Simulation summary

Task: estimate the r2SCAN meta-GGA result for Ti2Ge3 (space group Cmce, orthorhombic).
Answer: density 6.21 g/cm³, energy above competing phases 124 meV/atom, cohesive energy 4.61 eV/atom and states at Fermi level 0.43 per eV per atom

Experiment gives HfSiO4 (amorphous) a band gap of 6.0 eV.
Task: estimate the evGW0 result for HfSiO4 (space group I41/amd, tetragonal).
Answer: computed band gap 8.60 eV

Task: estimate the DD-RSH-CAM with spin-orbit coupling result for zinc-blende ZnSe (space group F-43m, cubic).
Answer: computed excess of the least direct gap over the band gap by DD-RSH-CAM 0.00 eV

Task: estimate the r2SCAN+U result for KVO2(SO4) (space group P212121, orthorhombic).
Answer: volume 13.9 Å³ per atom

Q: What does G₀W₀@r2SCAN give for Ag4Au4Sn (space group I4/mmm, tetragonal)?
A: The lifetime of electrons at 2 eV by G0W0 is 15.8 fs, the inelastic mean free path of electrons at 2 eV by G0W0 is 18.5 nm, the inelastic mean free path of electrons at 5 eV by G0W0 is 3.3 nm, the lifetime of holes at 2 eV by G0W0 is 16.1 fs and the inelastic mean free path of holes at 2 eV by G0W0 is 14.3 nm.

Task: estimate the r2SCAN+rVV10 result for the (101) surface of Ag2TeI4 (space group I4/m).
Answer: ionization energy 5.77 eV

Task: estimate the r2SCAN+rVV10 result for In2GeTe (space group I-42d).
Answer: lattice thermal conductivity along a at 300 K by the Boltzmann equation in r2SCAN 5.65 W/(m K), lattice thermal conductivity along b at 300 K by the Boltzmann equation in r2SCAN 5.65 W/(m K), lattice thermal conductivity along c at 300 K by the Boltzmann equation in r2SCAN 4.90 W/(m K), free path beyond which half of the heat is carried at 300 K by the Boltzmann equation in r2SCAN 96.5 nm, mean lattice thermal conductivity with one isotope of each element at 300 K by the Boltzmann equation in r2SCAN 5.47 W/(m K) and share of the heat-carrying phonons' scattering that is by four-phonon collisions at 300 K by the Boltzmann equation in r2SCAN 22.6 %

Task: estimate the Boltzmann equation in r2SCAN+U result for Mg30NbVO32 (space group P4/mmm, tetragonal) (remark: without scattering by spins).
Answer: ratio of the best direction's lattice thermal conductivity to the worst's at 300 K by the Boltzmann equation in r2SCAN+U 1.00, lattice thermal conductivity in r2SCAN+U at 300 K in the worst direction 22 W/(m K) and mean lattice thermal conductivity at 300 K by the Boltzmann equation in r2SCAN+U 22.01 W/(m K)

Task: estimate the r2SCAN+U result for BaMg2Sb2 (space group P-3m1, trigonal).
Answer: formation energy -0.97 eV per atom

Task: estimate the r2SCAN+U+rVV10 result for Mn3Fe4V6O24 (space group P-1, triclinic).
Answer: density 3.85 g/cm³ and energy above competing phases 16 meV/atom

Task: estimate the r2SCAN+rVV10 result for LaAsP (space group P21/c).
Answer: density 5.67 g/cm³, energy above competing phases 24 meV/atom and cohesive energy 4.86 eV/atom

Q: What does HSE06 hybrid DFT give for Mn2In2O7 (space group Fd-3m, cubic)?
A: The computed band gap is 2.67 eV.

Q: What does r2SCAN meta-GGA give for Ca3YPd4 (space group P4/mmm)?
A: The bulk modulus is 65 GPa.

Q: What does r2SCAN, for the best-conducting or the mean polarisation give for LiCa3In (space group Cmcm) (remark: above a zero of ε1 at 0.38 eV that is too damped to count)?
A: The energy of the lowest plasmon for the best-conducting or the mean polarisation is 9.58 eV.

Experiment gives LiMnVF6 (P42nm) a volume of 11.72 Å³/atom (293 K, diffraction).
Q: What does HSE06 hybrid DFT give for LiMnVF6 (space group P42nm)?
A: The volume is 11.8 Å³ per atom.

Q: What does r2SCAN meta-GGA give for Ag3Ge5P6 (space group I-43m, cubic)?
A: The magnetic moment is 0.00 μB per atom.

Task: estimate the r2SCAN+U result for Rb5GdMo4O16 (space group P2/m, monoclinic).
Answer: computed least direct gap 4.30 eV and computed band gap with spin-orbit coupling 4.24 eV

Task: estimate the r2SCAN, with independent particles result for ScPd3Sn (space group Cmcm).
Answer: film's extinction coefficient k at 365 nm 2.27 and film's refractive index n at 365 nm 2.92

Task: estimate the r2SCAN meta-GGA result for La8Sn5Te (space group I-4, tetragonal).
Answer: density 6.44 g/cm³, energy above competing phases 16 meV/atom, cohesive energy 4.60 eV/atom and states at Fermi level 0.70 per eV per atom

Q: What does r2SCAN, for the best-conducting or the mean polarisation give for TbZnSn (space group P63/mmc, hexagonal) (remark: above a zero of ε1 at 0.47 eV that is too damped to count)?
A: The energy of the lowest plasmon for the best-conducting or the mean polarisation is 13.78 eV.

Task: estimate the r2SCAN meta-GGA result for Zn4TeSe3 (space group I-42m, tetragonal).
Answer: volume 24.1 Å³ per atom

Q: What does HSE06 hybrid DFT give for La2SnSe (space group R-3m, rhombohedral)?
A: The formation energy is -1.54 eV per atom.

Q: What does r2SCAN meta-GGA give for Ca3Ac2Sn4 (space group P21/c, monoclinic)?
A: The bulk modulus is 45 GPa.

Task: estimate the an optimally tuned hybrid (PBE-based, with a spin-orbit correction) result for Sr2Pb3O8 (space group C2/m, monoclinic).
Answer: computed excess of the least direct gap over the band gap, by the optimally tuned hybrid 0.19 eV

Task: estimate the r2SCAN meta-GGA result for Ba6Ag2Zn(021) surface (space group Fmmm, orthorhombic).
Answer: surface energy 0.43 J/m²

Q: What does r2SCAN meta-GGA give for Lu3Sb2S (space group P-3m1)?
A: The bulk modulus is 76 GPa.

Task: estimate the AMSET without the carriers' screening of phonons (r2SCAN's bands fitted to HSE06's, with spin-orbit coupling) result for ilmenite NaBiO3.
Answer: mobility of holes at 600 K by AMSET 0.0 cm²/(V s), peak power factor with holes at 600 K by AMSET 1.3 μW/(cm K²), Seebeck coefficient with 10¹⁹ holes per cm³ at 600 K by AMSET 708 μV/K, peak figure of merit with holes at 600 K for an assumed lattice 0.08, mobility of holes at 600 K by AMSET along the second-best axis 0.0 cm²/(V s) and rate at which polar phonons scatter holes in the pure crystal at 600 K 550.3 per ps

Q: What does r2SCAN+U+rVV10 give for CaCu2O2 (space group I41/amd, tetragonal)?
A: The computed least direct gap is 2.18 eV.

Q: What does r2SCAN meta-GGA give for Ba3Cu4As4(011) surface (space group C2/m, monoclinic)?
A: The work function is 2.38 eV.

Task: estimate the r2SCAN+rVV10 result for Y2Ge (space group P-62m).
Answer: bulk modulus 70 GPa

Task: estimate the r2SCAN meta-GGA result for LaPd2In (space group P63/mmc, hexagonal).
Answer: magnetic moment 0.00 μB per atom

Q: What does r2SCAN meta-GGA give for Sc2GeN (space group P63/mmc)?
A: The computed band gap is 0.00 eV.